LiYbP4O12 (C2/c): calculated and measured properties

### Volume
| source | value | notes |
|---|---|---|
| lab | 12.15 Å³/atom | 293 K, diffraction |
| r²SCAN | 12.11 Å³/atom | calculated |